Simulation summary

We ran RPBE on Th2GaAs(10-14) (space group R-3m, no. 166) and found that its Ea(N2(g) dissociative adsorption, RPBE) is 0.18 eV. We ran VASP (PBEsol) on a crystal of GaP with magnesium doping of 10^19.2 per cm³, thermally annealed at 375 °C following 1000 °C growth at anion share 0.8 under hydrogen at 10^−1.5 bar and found that its log₁₀ of the valence-band hole concentration in cm⁻³ is 19.20, its acceptor transition level relative to the VBM is 0.0392 eV and its dopant supersaturation is -0.0871 eV. We ran PBE on the molybdenum Σ5(210) tilt boundary with boron as a segregated impurity and found that its work of separation is 5.02 J m-2, its embrittlement potency is -1.06 eV per solute, its segregation energy ΔE_seg for the least favourably bound solute atom is -3.77 eV and its grain boundary expansion is 0.457 Å. We ran PBEsol on ⅔ H + ⅓ Cl on the C face of 3C-SiC(111) and found that its grafting energy is 0.287 eV per site. When CsBa2Au5Sn (space group P3m1, no. 156) is calculated with PBE, the max. atomic moment is 0.10 μ_B, the saturation magnetisation μ_0M_s is 0.02 T, the magnitude of the spin polarization at the Fermi level is 10 % and the energy gain of the FM state over the most stable alternative spin configuration is 9 meV per magnetic atom. When K3BiSe3 (space group P213) is calculated with HSE06, the theoretical band-gap energy is 2.86 eV. We ran HSE06 on Y2O2Se (space group P-3m1) and found that its volume per atom is 17.2 A^3/atom. We ran r²SCAN on the (0001) surface of HgTiTe2 (space group P63/mmc) (another cut) and found that its E_surf is 0.17 J m-2. When the (110) surface of In2TeO6 (space group P42/mnm) is calculated with HSE06, with the vacuum from r2SCAN+rVV10, the ionization energy (HSE06) is 9.13 eV and the HSE06 electron affinity of the most stable surface is 6.38 eV. We ran our DFT code (LDA) on As solute in (001)-oriented Si (+3% strain) in contact with Sb at Δμ = −0.7 eV and found that its γ is 1.14 J m-2, its clearing potential Δμ_clear is -0.957 eV, its average surface stress is 0.354 N/m and its absolute chemical potential offset from the nearest phase boundary is 0.22 eV. When Ag3Se4Cl (space group R3m) is calculated with r2SCAN+rVV10, the E_form is -0.15 eV per atom. When the Au contact to InP(110) with 1 monolayers of interfacial MgS is calculated with PBEsol, the log10 of the mid-gap state density is 13.57 per eV and cm² and the work of separation is 1.33 J m-2. We ran r²SCAN on Eu2BiO2 (space group I4/mmm, no. 139) and found that its density is 7.99 g/cc, its energy relative to competing phases is 54 meV per atom, its E_coh is 4.88 eV per atom and its DOS at EF is 1.11 per eV per atom. We ran PBE+U on the Ag(100)/NiO/ZnO/NiO stack at +0.7% strain and found that its workfunction is 3.64 eV, its E_order is 74.1 meV, its film stress is -1.46 N/m and its work of separation is 0.506 J m-2. We ran r2SCAN+rVV10 on CrTiO5(001) (space group P4/n, no. 85) (NSP calculation) and found that its ionization energy is 9.15 eV. When NaLi2TaSe4 (space group P-42m, no. 111) is calculated with r2SCAN+rVV10, the density is 3.27 g/cc, the energy relative to competing phases is 66 meV per atom and the E_coh is 4.05 eV per atom. When Pb2Cu2Ge3O9 (space group P3, no. 143) is calculated with HSE06+D3, the volume per atom is 13.0 A^3/atom. We ran HSE06 on BiSI (space group P3m1, no. 156) and found that its theoretical Eg (direct) is 2.11 eV. In the lab, BiSI (Pnma) shows a smallest direct gap of 1.63 eV (room-temperature photoluminescence peak). When Cs3TlCl4 (space group Im-3m, no. 229) is calculated with DD-RSH-CAM with spin-orbit coupling, the theoretical DD-RSH-CAM minimum direct gap minus fundamental gap is 0.00 eV. When La3Ni2IrAl3(11-20) (space group P-62m, no. 189) (NSP calculation) is calculated with r²SCAN, the E_surf is 1.14 J m-2. When AlSb/GaInPSb (cation first, ε = +0% in GaInPSb) is calculated with HSE06 with PBE spin-orbit shift and PBE potential alignment (remark: positive if it keeps its carrier in the second material), the valence band offset is -0.0115 eV and the conduction band edge offset is 0.897 eV. We ran our DFT code (r2SCAN) on GaAs, doped with 10^20.7 cm⁻³ Zn and 10^17.3 cm⁻³ S, grown at 1000 °C with anion share 0.5 and found that its log₁₀ of the valence-band hole concentration in cm⁻³ is 20.70 and its log₁₀ of the solute saturation concentration in cm⁻³ is 20.75. We ran our DFT code (PBEsol) on ZrO2: monoclinic ZrO2 with 1 C, 1 N and 1 H added, and 1 O removed, structure 9e8b11 and found that its energy change from the start is -2.89 eV. We ran r²SCAN on Y2Pd2O7 (space group Fd-3m, no. 227) and found that its magnetic moment per atom is 0.00 μ_B/atom.